Calculations on Li<sub>3</sub>La<sub>3</sub>TlIn<sub>2</sub> (P-62m) with r2SCAN meta-GGA yield a volume per atom of 27.7 Å³ per atom.
Calculations on Ca(HSO<sub>4</sub>)<sub>2</sub>·2H<sub>2</sub>O (P-1) with r2SCAN+rVV10 yield a volume per atom of 11.1 Å³ per atom.
Calculations on Cs<sub>3</sub>CoF<sub>6</sub> (Fm-3m) with r2SCAN meta-GGA yield a density of 4.77 g cm⁻³, a signed distance to the hull of all other phases (positive above) of -21 meV/atom and an atomisation energy per atom of 3.94 eV atom⁻¹.
With r2SCAN meta-GGA, we obtain for Rh<sub>2</sub>BiSb (Pmn2<sub>1</sub>) a volume per atom of 19.6 Å³ per atom.
Calculations on USbN (P4/nmm) with r2SCAN meta-GGA yield a ΔH<sub>f</sub> of -1.19 eV atom⁻¹.
Calculations on SrGe<sub>3</sub>Br<sub>6</sub> (Cc) with r2SCAN+rVV10 yield a total magnetic moment per atom of 0.00 Bohr magnetons per atom.
With DFT (PBE), we obtain for Ba<sub>2</sub>UO<sub>5</sub> (C2/c) (spin polarisation off) a calculated smallest direct gap of 2.26 eV.
With a study of an altermagnet's splitting in HSE06 (with r2SCAN+U+rVV10's k-mesh correction), we obtain for VF<sub>4</sub> (Fdd2) (remark: from a coarse k-mesh) a HSE06 mean altermagnetic band splitting of 0.014 eV.
Calculations on CaMgMnN<sub>2</sub> (P-3m1) with HSE06 hybrid DFT yield a calculated E<sub>gap</sub> of 1.59 eV.
With r2SCAN meta-GGA, we obtain for CsAl2NbO6 (P-1) a density of 4.42 g cm⁻³, a signed distance to the hull of all other phases (positive above) of 76 meV/atom and an atomisation energy per atom of 6.08 eV atom⁻¹.
With r2SCAN meta-GGA, we obtain for LiLuF4 (I41/a) a ΔH<sub>f</sub> of -4.01 eV atom⁻¹.
With r2SCAN+U, we obtain for RbFeO3 (P63/mmc) a density of 4.13 g cm⁻³.
With r2SCAN+rVV10, we obtain for MgZr<sub>2</sub>N (P-3m1) a density of 5.15 g cm⁻³, an atomisation energy per atom of 5.61 eV atom⁻¹ and a DOS at E<sub>F</sub> of 0.821 per eV per atom.
With r2SCAN meta-GGA, we obtain for Y2Se3 (Fddd) a density of 4.73 g cm⁻³, a signed distance to the hull of all other phases (positive above) of -94 meV/atom and an atomisation energy per atom of 5.36 eV atom⁻¹. In experiments on it, the density is 5.13 g/cm³.
Calculations on Cs3Si3P5 (Pmm2) with HSEsol yield a total magnetic moment per atom of 0.00 Bohr magnetons per atom.
Calculations on Y<sub>6</sub>WO<sub>12</sub> (R-3) with r2SCAN meta-GGA yield a volume per atom of 13.5 Å³ per atom. In experiments on it, the volume is 13.45 Å³/atom (diffraction).
With r2SCAN meta-GGA, we obtain for LaIrZn<sub>2</sub> (Cmcm) a total magnetic moment per atom of 0.00 Bohr magnetons per atom.
With r2SCAN+U, we obtain for RbCo<sub>2</sub>F<sub>6</sub> (F-43m) a density of 4.17 g cm⁻³ and a signed distance to the hull of all other phases (positive above) of 45 meV/atom.
With the Hubbard-I limit (on PBEsol, with multiplets scaled to measurement), we obtain for EuSO<sub>4</sub> (I-42m) a valence state of the f-block ion (Hubbard-I limit) of 2.
Calculations on ordered Na<sub>0.5</sub>Li<sub>0.5</sub>MoS<sub>2</sub> (P-1) with r2SCAN meta-GGA yield a volume per atom of 16.5 Å³ per atom.
Calculations on K<sub>2</sub>MoCl<sub>6</sub> (Fm-3m) with DFT (PBE) yield a maximum on-site magnetic moment of 1.33 Bohr magnetons, a magnetisation μ<sub>0M</sub> of 0.09 T, a magnitude of the spin polarisation of the Fermi-level density of states of 100 % and an energy gain of the FM state over the most stable alternative spin configuration of 32 meV per magnetic atom.
With PBEsol+DMFT at 600 K, paramagnetic, we obtain for TlCoCl<sub>3</sub> (P6<sub>3</sub>/mmc) a largest instantaneous local magnetic moment along one axis from DMFT of 2.89 Bohr magnetons, a largest dynamically screened local magnetic moment along a single axis in the paramagnetic phase (DMFT) of 2.9 Bohr magnetons and a paramagnetic bandgap E<sub>g</sub> calculated with DMFT of 3.6 eV.
With r2SCAN+rVV10, we obtain for Rb<sub>3</sub>As (P6<sub>3</sub>/mmc) a total magnetic moment per atom of 0.00 Bohr magnetons per atom.
With HSE06 hybrid DFT, we obtain for LaMoN<sub>3</sub> (C2/c) a calculated E<sub>gap</sub> of 3.09 eV.
With r2SCAN+U, we obtain for MnFeO<sub>4</sub> (Cmmm) a total magnetic moment per atom of 0.00 Bohr magnetons per atom.
Calculations on NdScSe<sub>3</sub> (Pnma) with DFT (PBE) yield a volume per atom of 25.5 Å³ per atom.
Calculations on KPbPS<sub>4</sub> (Pnma) with HSE06 hybrid DFT yield a calculated E<sub>gap</sub> of 3.23 eV.
Calculations on CoMoO(PO4) (C2/c) with r2SCAN+U yield a volume per atom of 11.8 Å³ per atom.
With r2SCAN meta-GGA, we obtain for ScC<sub>2</sub>O<sub>4</sub>Br<sub>3</sub> (C2/m) a total magnetic moment per atom of 0.00 Bohr magnetons per atom.
With r2SCANh, we obtain for Li<sub>4</sub>NCl (R-3m) a volume per atom of 12.4 Å³ per atom.
With r2SCAN+D4, we obtain for AsOBr3 (Pnma) a volume per atom of 29.1 Å³ per atom.
Calculations on Bi<sub>2</sub>CuO<sub>2</sub>I<sub>3</sub> (P4/nmm) (gap: HSE06, wavelength: 589, thickness: 500) with r2SCAN+rVV10 with independent particles and HSE06's gap yield an independent-particle electronic dielectric constant of 6.50.